Simulation summary

## PtTl4 (Im-3m), at 2 GPa
MACE-MPA-0 (machine-learned potential) results
G_VRH: 4.73 GPa
modulus of elasticity (Hill average): 13.70 GPa
C11: 71.51 GPa
C12: 30.62 GPa
C44: 0.57 GPa
Poisson's ratio (Voigt–Reuss–Hill average): 0.448

## ScZnAlO₄ (scandium zinc aluminum oxide) (R3m)
GGA-PBEsol results
G_VRH: 70.49 GPa
modulus of elasticity (Hill average): 187.7 GPa
C11: 284.3 GPa
C12: 138.3 GPa
C13: 130.1 GPa

## ordered Sn₀.₇Si₀.₃ (R3m)
SevenNet-l3i5 (machine-learned potential) results
G_VRH: 16.37 GPa
modulus of elasticity (Hill average): 43.45 GPa
C11: 64.88 GPa
C12: 29.76 GPa
C13: 28.45 GPa
C33: 74.18 GPa

## diamond (C)
rev-vdW-DF2 results
G_VRH: 519.6 GPa
modulus of elasticity (Hill average): 1111 GPa
C11: 1048 GPa
C12: 120.3 GPa
C44: 560.6 GPa
expt.: shear modulus 535 GPa (diamond, isotropic average), Young's modulus 1000 GPa (diamond, type IIa), C11 1076 GPa (diamond, single crystal, 298 K, adiabatic), C12 124 GPa (single crystal, 300 K), C44 577 GPa (diamond, 293 K)

## CdTe (cadmium telluride)
PET-MAD-S 1.6 (machine-learned potential) results
G_VRH: 9.21 GPa
modulus of elasticity (Hill average): 25.51 GPa
C11: 43.40 GPa
C12: 33.72 GPa
C44: 14.15 GPa
Poisson's ratio (Voigt–Reuss–Hill average): 0.385
expt.: shear modulus 14.2 GPa, Young's modulus 37 GPa (zincblende), C11 53.51 GPa (zincblende, 298 K), C12 36.81 GPa (zincblende, 298 K), C44 19.9 GPa (cubic, single crystal), Poisson's ratio 0.41 (zincblende)

## ordered Ta₀.₅Nb₀.₅N (P6̄m2)
PET-OMAD-S (machine-learned potential) results
G_VRH: 178.7 GPa
modulus of elasticity (Hill average): 448.7 GPa
C11: 525.9 GPa
C12: 202.8 GPa
C13: 188.4 GPa
C33: 536.3 GPa

## PtNiGeSi (Pm)
PET-OMat-S (machine-learned potential) results
G_VRH: 56.23 GPa
modulus of elasticity (Hill average): 150.1 GPa

## CdZnSe2 (R3m)
PET-MAD-S 1.6 (machine-learned potential) results
G_VRH: 20.10 GPa
modulus of elasticity (Hill average): 53.51 GPa
C11: 81.92 GPa
C12: 36.47 GPa
C13: 36.11 GPa
C33: 95.98 GPa

## Cs₂MoTlF₆ (cesium molybdenum thallium fluoride) (Fm3̄m)
MACE-MPA-0 (machine-learned potential) results
G_VRH: 8.23 GPa
modulus of elasticity (Hill average): 22.29 GPa
C11: 55.96 GPa
C12: 10.41 GPa
C44: 3.48 GPa
Poisson's ratio (Voigt–Reuss–Hill average): 0.355

## FeCo2Pt (C2/m)
EAM (force field) results
G_VRH: 78.70 GPa
modulus of elasticity (Hill average): 213.3 GPa
Poisson's ratio (Voigt–Reuss–Hill average): 0.355
longitudinal wave velocity of the polycrystalline aggregate: 5.139 km s⁻¹
transverse sound velocity vt of the polycrystalline aggregate: 2.436 km s⁻¹
Debye temperature from elastic constants: 361.0 K

## YAlO3 (C2/m)
MACE-MPA-0+D3(BJ) (machine-learned potential) results
G_VRH: 75.12 GPa
modulus of elasticity (Hill average): 195.6 GPa
Poisson's ratio (Voigt–Reuss–Hill average): 0.302
longitudinal wave velocity of the polycrystalline aggregate: 7.382 km s⁻¹
transverse sound velocity vt of the polycrystalline aggregate: 3.932 km s⁻¹
Debye temperature from elastic constants: 584.5 K
expt.: YAlO3 (Pnma): longitudinal speed of sound 8.13 km/s (at room temperature, from the elastic moduli and density); YAlO3 (perovskite structure, Pnma): transverse speed of sound 4.57 km/s (polycrystal)

## ScYN₂ (scandium yttrium nitride) (P4/mmm)
DFT-LDA results
G_VRH: 147.9 GPa
modulus of elasticity (Hill average): 354.7 GPa
C11: 392.0 GPa
C12: 103.2 GPa
C13: 91.78 GPa
C33: 407.5 GPa

## V3InO6 (R3)
PET-OMat-S (machine-learned potential) results
G_VRH: 66.25 GPa
modulus of elasticity (Hill average): 177.7 GPa
C11: 289.3 GPa
C12: 166.4 GPa
C13: 131.4 GPa
C33: 250.9 GPa

## zinc-blende CdSe
PET-OMAD-S (machine-learned potential) results
G_VRH: 14.54 GPa
modulus of elasticity (Hill average): 39.85 GPa
C11: 62.04 GPa
C12: 45.65 GPa
C44: 21.35 GPa
Poisson's ratio (Voigt–Reuss–Hill average): 0.370
expt.: CdSe (F-43m): Young's modulus 53 GPa (film, on GaSb (211)B substrate, nanoindentation); CdSe (P63mc): shear modulus 15.29 GPa (polycrystal, 295 K, from pulse-echo speeds of sound), Poisson's ratio 0.38 (polycrystal, 295 K, from pulse-echo speeds of sound)

## Mn₃Se₂ (manganese selenide) (P4mm)
PET-OMat-S (machine-learned potential) results
G_VRH: 30.71 GPa
modulus of elasticity (Hill average): 76.91 GPa
Poisson's ratio (Voigt–Reuss–Hill average): 0.252
longitudinal wave velocity of the polycrystalline aggregate: 3.792 km s⁻¹
transverse sound velocity vt of the polycrystalline aggregate: 2.183 km s⁻¹
Debye temperature from elastic constants: 282.7 K

## half-Heusler VFeSb
DFT-LDA results
G_VRH: 76.11 GPa
modulus of elasticity (Hill average): 203.2 GPa
C11: 345.9 GPa
C12: 134.9 GPa
C44: 61.03 GPa

## CaWO₃ (calcium tungsten oxide) (Pm3̄m)
PET-OMAD-S (machine-learned potential) results
G_VRH: 39.18 GPa
modulus of elasticity (Hill average): 110.6 GPa
C11: 393.3 GPa
C12: 114.8 GPa
C44: 10.36 GPa
Poisson's ratio (Voigt–Reuss–Hill average): 0.411

## CaBi2O6 (P42/mnm)
MACE-MPA-0 (machine-learned potential) results
G_VRH: 43.55 GPa
modulus of elasticity (Hill average): 113.4 GPa
C11: 121.4 GPa
C12: 78.51 GPa
C13: 69.65 GPa
C33: 191.5 GPa

## Cd7SnS4Se4 (Cmmm)
MACE-MPA-0 (machine-learned potential) results
G_VRH: 27.56 GPa
modulus of elasticity (Hill average): 71.85 GPa
Poisson's ratio (Voigt–Reuss–Hill average): 0.303
longitudinal wave velocity of the polycrystalline aggregate: 3.980 km s⁻¹
transverse sound velocity vt of the polycrystalline aggregate: 2.114 km s⁻¹
Debye temperature from elastic constants: 248.3 K

## SrZrPd₂As₂ (strontium zirconium palladium arsenide) (R3m)
PET-OMat-S (machine-learned potential) results
G_VRH: 23.45 GPa
modulus of elasticity (Hill average): 63.47 GPa
C11: 132.2 GPa
C12: 60.03 GPa
C13: 48.10 GPa
C33: 89.28 GPa

## SnSi5 (Imm2)
GFN1-xTB (tight binding) results
G_VRH: 39.46 GPa
modulus of elasticity (Hill average): 102.4 GPa
Poisson's ratio (Voigt–Reuss–Hill average): 0.297
empirical-model Hv: 5.958 GPa
longitudinal wave velocity of the polycrystalline aggregate: 6.664 km s⁻¹
transverse sound velocity vt of the polycrystalline aggregate: 3.578 km s⁻¹

## In2GaN3 (P3m1)
PET-OMAD-S (machine-learned potential) results
G_VRH: 59.20 GPa
modulus of elasticity (Hill average): 155.9 GPa
C11: 230.9 GPa
C12: 97.77 GPa
C13: 85.11 GPa
C33: 279.8 GPa

## HfSO₅ (Pnma)
GGA-PBE results
G_VRH: 31.69 GPa
modulus of elasticity (Hill average): 86.40 GPa

## K2Be2AsSb (P-6m2)
PET-MAD-S 1.6 (machine-learned potential) results
G_VRH: 27.93 GPa
modulus of elasticity (Hill average): 66.93 GPa
C11: 105.9 GPa
C12: 25.52 GPa
C13: 8.28 GPa
C33: 57.04 GPa